Computed values

1. YSc2InN4 (space group Pmm2, #25), -1% isotropic strain within the (001) plane: WC effective mass of electrons 0.24 m_e
2. Ge3Si3N8 (space group P-6, #174): PBE computed minimum direct band gap 3.252 eV
3. GeIn2Te4, two-dimensional (2D) nanosheet, ε_biax = -1.5% in plane: LDA DOS near EF (about ±0.2 eV) 0.245 states/eV per atom
4. MgCuO2 (space group P3m1, #156): LDA DOS near EF (about ±0.2 eV) 0.675 states/eV per atom, maximum local spin moment 0.001 μB
5. Ga3AlAsSb3 (space group P3m1): PBEsol (remark: doubtful: it includes the strain energy of another functional's geometry) heat of formation -0.14 eV atom⁻¹
6. MoP (space group P-6m2, #187), -3% isotropic strain within the (10-10) plane: PBE unit cell dimension c 3.099 Å, D_calc 7.507 g cm⁻³, mean nearest-neighbor separation 2.421 Å, shortest Mo nearest-neighbour distance 2.421 Å, maximum first-shell bond length around molybdenum 2.442 Å, εzz (z normal to the (10-10) plane) 2.661 % [lab value: unstrained MoP (P-6m2): density = 7.34 g/cm³; unstrained MoP (WC type, P-6m2): a = 3.23, c = 3.2 Å]
7. HfTiO4 (space group P2_12_12, #18): PBEsol volume per atom 11.1 Å³/atom
8. fluorite-type NiSi2: PBEsol volume per atom 13.1 Å³/atom [lab value: volume = 13.17 Å³/atom (diffraction)]
9. cubic Li3Bi, -1.2% isotropic strain within the (001) plane: PBE+D3(BJ) lowest ω_opt(Γ) (< 0 if imaginary) 183.4 cm-1
10. GeCSi2O8 (space group P3), at 15 GPa: PBE computed band gap 4.53 eV
11. Ag3Co3MnO8 (space group R-3m, #166): PBE+U lattice parameter along the a axis 5.730 Å, unit cell dimension c 17.82 Å
12. cubic perovskite CaSnO3 (space group Pm-3m, #221): r2SCAN effective mass of electrons 0.25 m_e
13. InSe, two-dimensional (2D) nanosheet: PBE E_vac − E_CBM 4.64 eV
14. Pd2Ni2SiGe3 (space group Pm, #6), -1.5% isotropic strain within the (001) plane: PBEsol maximum first-shell bond length around germanium 2.804 Å, εzz (z normal to the (001) plane) 1.813 %
15. MnFePtPd (space group Pmmm, #47): MACE-MPA-0 (machine-learned potential) (remark: not the ground state) bulk modulus 179 GPa
16. Sc3TaO7 (space group C222_1, #20), +0.8% isotropic strain within the (010) plane: MACE-MPA-0+D3(BJ) (machine-learned potential) E_strain 1.634 meV per atom, mean biaxial stress (tension positive) 2.756 GPa
17. Ga2ScN3 (space group P63mc): HSE06 computed band gap 3.21 eV
18. Al2PSb (space group P-4m2, #115): PBE+rVV10L (remark: doubtful: it includes the strain energy of another functional's geometry) heat of formation -0.29 eV atom⁻¹
19. HgZnTe2 (space group P-4m2, #115): PBE+D4 (remark: without LO-TO splitting) maximum zone-center phonon frequency (no LO-TO splitting) 143 cm-1
20. 2H-GaCuO2, P = 3 GPa: PBE volume per atom 11.2 Å³/atom [lab value: GaCuO2 (R-3m) at ambient pressure: volume = 11.32 Å³/atom (diffraction)]
21. CdSnO3 (space group C2/m, #12): MACE-MPA-0 (machine-learned potential) modulus of rigidity (Hill average) 25.56 GPa, Hill Young's modulus EH 70.37 GPa, Poisson's ratio (Hill) 0.376, longitudinal sound velocity vl (polycrystalline) 4.490 km/s, S-wave velocity of the polycrystalline material 1.999 km/s, Debye temperature ΘD from the average sound velocity 275.4 K [lab value: CdSnO3 (perovskite structure, Pnma): longitudinal speed of sound = 6.33 km/s (polycrystal), transverse speed of sound = 3.38 km/s (polycrystal)]
22. LaFe2SbO6 (space group R32, #155): SevenNet-0 (machine-learned potential) (remark: not the ground state; without LO-TO splitting) maximum zone-center phonon frequency (no LO-TO splitting) 583 cm-1
23. TiO2(B) (space group C2/m, #12): r2SCANh computed minimum direct band gap 4.196 eV [lab value: TiO2 (anatase, I41/amd): smallest direct gap = 3.5 eV]
24. Mg3Al2N4 (space group C2/c, #15), +2.4% [100] uniaxial strain: r2SCAN maximum first-shell bond length around magnesium 2.720 Å
25. SnZnO2 (space group P3m1, #156): SevenNet-0 (machine-learned potential) volume per atom 16.2 Å³/atom
26. ZrTiN2I2 (space group Pmm2, #25), -1.6% [100] uniaxial strain: PBE+D3(BJ) maximum first-shell bond length around iodine 3.163 Å, mean strain normal to the load axis 0.404 %
27. CdTe, -2.4% isotropic strain within the (001) plane: GW (G0W0 from LDA) computed minimum direct band gap 1.140 eV [lab value: unstrained CdTe (F-43m): band gap = 1.44 eV]
28. VWN2 (space group P-6m2, #187): PBEsol D_calc 11.72 g cm⁻³, mean nearest-neighbor separation 2.110 Å, lattice parameter along the a axis 2.806 Å, unit cell dimension c 5.460 Å, average of the 6 shortest interatomic distances from the V site 2.102 Å
29. AlN (space group F-43m): PBEsol (remark: doubtful) hole effective mass mh* harmonically averaged over directions 0.646 m_e
30. Li2TaNbO6 (space group R3, #146): MACE-MPA-0 (machine-learned potential) volume per atom 11.0 Å³/atom
31. AuCu3Sn4 (space group C2/m, #12), -2.25% isotropic strain within the (001) plane: r2SCAN DOS near EF (about ±0.2 eV) 0.291 states/eV per atom
32. Cu2GaAlSe4 (space group I-4, #82), -1.5% [100] uniaxial strain: PBE hole effective mass mh* harmonically averaged over directions 0.220 m_e